* YRu2Ge2 (I4/mmm): DFT-LDA volume per atom 16.9 A^3/atom [measured: volume = 17.56 Å³/atom (diffraction)]
* Pt2Si (I4/mmm): DFT (PBE) volume per atom 15.8 A^3/atom [measured: volume = 15.49 Å³/atom (diffraction)]